Crystal	Space group	Theory	Remark	Result	measured
PbO	P63/m	r2SCAN+rVV10	-	volume 21.3 Å³/atom	PbO (P4/nmm): volume 19.67 Å³/atom (182 K, diffraction)
FeCsGeO4	I-4	r2SCAN	-	largest atomic moment 3.72 μB; magnetisation 0.00 T; lead of parallel spins over the best other order -32 meV per magnetic atom	-
V2O5	C2/m	r2SCAN+U	-	density 3.30 g/cm³; energy above competing phases 43 meV/atom	V2O5 (Pmmn): density 3.357 g/cm³
Pd4Ho3Ge4	Immm	r2SCAN	4f levels left out	theoretical band gap 0.00 eV	-
PtCr6W	Pm-3	r2SCAN	-	shear modulus 80 GPa; Young's modulus 198 GPa	-
SnK2Br6	P21	PBEsol	-	density 3.66 g/cm³	SnK2Br6 (phase not stated): density 3.783 g/cm³
Hg4RhRb	P4/mmm	r2SCAN	-	density 9.16 g/cm³; energy above competing phases 213 meV/atom; cohesive energy 1.32 eV/atom; states at Fermi level 0.46 per eV per atom	-
Au2CuRbTe2	Cmme	HSE06 with spin-orbit coupling	-	theoretical band gap 0.94 eV	-
FeBiO3	P2/c	r2SCAN	-	largest atomic moment 3.46 μB; magnetisation 0.00 T; lead of parallel spins over the best other order -373 meV per magnetic atom	FeBiO3 (R3c): ordered moment 3.8 μB (for Fe, approximate); FeBiO3 (rhombohedral R3c): saturation magnetisation 0.0149 T (film, 298 K, weak ferromagnetism, maximum field 30 kOe, substrate contribution subtracted, magnetic hysteresis loop)
CrSbO4	Cmmm	r2SCAN+rVV10	-	volume 10.7 Å³/atom	-
NiTaB	P-62m	PBE	-	net moment 0.00 μB/atom	-
Nb3Ra2RbO10	P4/mmm	HSE06	-	volume 15.8 Å³/atom	-
Ca4Bi2O	I4/mmm	r2SCAN	-	volume 26.4 Å³/atom	-
AlGaOsSc	P4/nmm	r2SCAN	-	energy of formation -0.49 eV/atom	-
Pt3Sc5	P63/mcm	r2SCAN	-	density 8.66 g/cm³; energy above competing phases 29 meV/atom; cohesive energy 5.73 eV/atom; states at Fermi level 0.91 per eV per atom	-
Ni3Ba2O8	R-3m	r2SCAN+U	-	volume 13.3 Å³/atom	-
TiV2B4C	P63/mmc	r2SCAN	-	volume 8.3 Å³/atom	-
Ba3AsI3	Pm-3m	HSE06	-	theoretical band gap 1.40 eV	-
NiW	I41/amd	r2SCAN	-	bulk modulus 269 GPa	-
ordered Cs0.5K0.5AuCl3	I-4m2	r2SCAN+rVV10	-	energy of formation -1.26 eV/atom	-
Heusler GaTaNi2	-	r2SCAN+rVV10	-	energy of formation -0.38 eV/atom	-
InCuRb2Br6	Fm-3m	r2SCAN+rVV10	-	net moment 0.00 μB/atom	-
IrBiSe	P213	r2SCAN+rVV10	-	volume 21.0 Å³/atom	-
EuIrGa	Pnma	r2SCAN	-	largest atomic moment 6.70 μB; magnetisation 1.35 T; size of the spin polarisation at Fermi level 46 %; lead of parallel spins over the best other order 9 meV per magnetic atom	-